Tl2MnGeTe4 (I-42m): calculated and measured properties

Lattice constant c: calculated: PBEsol 6.776 Å; HSE06 7.029 Å | lab: 6.963 Å (175 K, diffraction)
Volume: calculated: PBE 32.44 Å³/atom; PBEsol 29.36 Å³/atom; HSE06 32.31 Å³/atom; r2SCAN 32.17 Å³/atom; SevenNet-0 (machine-learned potential) 32.52 Å³/atom; MACE-MPA-0 (machine-learned potential) 32.97 Å³/atom; r²SCAN+rVV10 30.98 Å³/atom; PET-OMat-S (machine-learned potential) 32.63 Å³/atom | lab: 30.70 Å³/atom (175 K, diffraction)
Lattice constant a: calculated: PBEsol 8.314 Å; HSE06 8.576 Å | lab: 8.399 Å (175 K, diffraction)